First-principles data

Within r2SCAN, strontium europium zirconium oxide (SrEuZr₂O₆) (Pmn2₁) is found to have a volume per atom of 14 A^3/atom.
yttrium tetraboride (P4/mbm) (compare: elements) was studied in PBE, where its electronic band gap at the PBE level equals 0.00 eV. Experiment gives it a band gap of 0 eV (tetragonal, a metal, no gap).
Within PBE, barium lanthanum copper oxide (BaLaCu₂O₄) (I4̄2m) is found to have a ρ_calc of 6.49 g/cm³, an energy relative to competing phases of 120 meV/atom, an atomization energy per atom of 5.07 eV per atom and a total DOS at the Fermi energy of 0.33 per eV per atom.
RbTlTe2 (I4/mcm) was studied in PBE, where its magnetic moment per atom equals 0.0 Bohr magnetons per atom.
Within r2SCAN, barium protactinium titanium oxide (Ba₂PaTiO₆) (Fm3̄m) is found to have a magnetic moment per atom of 0.0 Bohr magnetons per atom.
Ag₂GeS₃ (Cc) was studied in HSE06, where its calculated bandgap equals 2.0 eV. Experiment gives Ag2GeS3 (Cmc21) a band gap of 2.04 eV (powder, UV-vis diffuse reflectance).
hexagonal close-packed osmium was studied in r2SCAN, where its magnetic moment per atom equals 0.0 Bohr magnetons per atom.
barium hafnium sulfide (Ba₂HfS₄) (I4/mmm) was studied in r2SCANh, where its magnetic moment per atom equals 0.0 Bohr magnetons per atom.
Within r2SCAN+U, V₂SiO₄ (Pmma) is found to have a volume per atom of 11 A^3/atom.
spinel LiCr₂O₄ was studied in constrained RPA (on PBEsol's bands without spin), where its cRPA Hubbard U for the frontier d bands equals 3.6 eV, its cRPA Hund's coupling J for the frontier d bands equals 0.46 eV and its U/W for the frontier d manifold in the constrained random-phase approximation equals 1.76.
Within r2SCAN, Fe3NiSb4 (P63/mmc) is found to have a ρ_calc of 8.24 g/cm³, an energy relative to competing phases of 85 meV/atom, an atomization energy per atom of 3.59 eV per atom and a total DOS at the Fermi energy of 0.57 per eV per atom.
Within r2SCAN+rVV10, manganese gallium germanide (MnGaGe) (P4/nmm) is found to have a formation energy per atom of -0.1 eV per atom.
Within HSE06, IrOF₄ (C222₁) is found to have a HSE06 band gap of 1.92 eV.
Within r2SCAN+rVV10, rubidium iron telluride (RbFeTe₂) (I4̄m2) is found to have a calculated minimum direct band gap of 0.70 eV.
chromium tantalum oxide (CrTa₃O₆) (P6₃22) was studied in PBE, where its magnetic moment per atom equals 0.0 Bohr magnetons per atom.
Within DD-r2SCANH with spin-orbit coupling, rubidium cadmium chloride (P4/mmm) is found to have an energy by which the lowest direct gap exceeds the band gap with the DD-r2SCANH functional of 0.55 eV.
strontium silver oxide (Sr₂AgO₃) (Immm) was studied in HSE06, where its ρ_calc equals 5.85 g/cm³.
Mn2Fe2PdZn (P4/nmm) was studied in r2SCAN, where its E_AFM − E_FM at the same geometry equals -183.0 meV per magnetic atom, its change in ferromagnetic stabilization energy per 1% increase in volume equals 4.20 meV per magnetic atom and its ratio of local moment magnitudes in the ferromagnetic state to those in the antiferromagnetic state equals 0.99.
Within r2SCAN, lithium magnesium tin telluride (Li₂Mg₃SnTe₂) (R3̄m) is found to have a formation energy per atom of -0.7 eV per atom.
manganese titanium ruthenium oxide (Mn₂TiRuO₆) (P1) was studied in r2SCAN+U, where its ρ_calc equals 5.39 g/cm³ and its energy relative to competing phases equals 43 meV/atom.
Within PBE, LaMoBO₆ (P2₁) is found to have a formation energy per atom of -2.6 eV per atom.
Cr₂SiB₂ (P6₃/mmc) was studied in r2SCAN, where its magnetic moment per atom equals 0.0 Bohr magnetons per atom.
Within r2SCAN, the Hf-Ti-Os compound Hf₂Ti₃Os (P3₁12) is found to have a magnetic moment per atom of 0.0 Bohr magnetons per atom.
the Ta-Pd-In compound TaPdIn (F4̄3m) was studied in HSE06, where its calculated bandgap equals 0.6 eV.
La2Rh15In2 (R-3m) was studied in r2SCAN, where its volume per atom equals 17 A^3/atom.
Within r2SCAN, Li3PtBi (R3m) is found to have a magnetic moment per atom of 0.0 Bohr magnetons per atom.
K2W3Mo3Se6 (P321) was studied in r2SCAN, where its formation energy per atom equals -0.7 eV per atom.
chrysoberyl (beryllium aluminate) was studied in r2SCAN, where its volume per atom equals 8 A^3/atom. In the lab, it shows a volume of 8.16 Å³/atom (diffraction).
Within r2SCAN, Fe(OH)₂Cl (P4̄2₁m) is found to have an energy by which FM order is favored over the best competing order of -200 meV per magnetic atom.
Within r2SCAN+rVV10, lithium metavanadate (R3) is found to have a ρ_calc of 3.34 g/cm³ and an atomization energy per atom of 5.50 eV per atom. As measured, LiVO3 (monoclinic, C2/c) has a density of 3.0005 g/cm³.
KCuF4 (C2/m) was studied in r2SCAN, where its formation energy per atom equals -2.2 eV per atom.
the Mn-Fe-Pt-Ga compound Mn₃FePt₅Ga (P4/nmm) was studied in r2SCAN, where its maximum local moment m_max equals 4.07 μ_B, its net magnetization equals 0.00 T, its magnitude of the spin polarization at the Fermi level equals 0.0 % and its energy by which FM order is favored over the best competing order equals -168 meV per magnetic atom.